Formula  Space group  System  Theory  Remark  Result  measured
LiAlS2  P3m1  +3% biaxial strain in the (0001) plane, other dimensions held  PET-OMat-S (machine-learned potential)  without LO-TO splitting  highest Γ-point phonon frequency 533 cm⁻¹  -
Sr2CuSbO6  Fm-3m  under uniaxial strain of +2% in the [001] direction, other dimensions fixed  DFT (PBEsol)  -  magnetization M 0.0 Bohr magnetons per atom  -
SiBC  P$\bar{6}$m2, hexagonal  -  rev-vdW-DF2  -  electronic density of states near the Fermi level (within about 0.2 eV) 0.208 states/eV per atom; average v$_F$ 12.78 10⁵ m/s  -
In$_3$AlP$_2$Sb$_2$  Amm2, orthorhombic  -  r2SCAN meta-GGA  -  bulk elastic modulus 58 GPa  -
Ba$_3$RhTaO$_7$  I4mm, tetragonal  -  DFT-LDA  doubtful: it includes the strain energy of another functional's geometry  enthalpy of formation -2.8 eV atom⁻¹  -
Cd3ZnSe4  Pm  -  DFT-LDA  -  calculated smallest direct gap 0.691 eV  -
Hf$_3$Nb$_2$O$_{10}$  I4/mmm, tetragonal  -  MACE-MPA-0 (machine-learned potential)  without LO-TO splitting  highest Γ-point phonon frequency 661 cm⁻¹  -
LaScO3  R-3c  at 6 GPa  SCAN  -  calculated energy gap 4.7 eV  LaScO3 (Pnma) at ambient pressure: band gap 6.0 eV (onset of optical conductivity)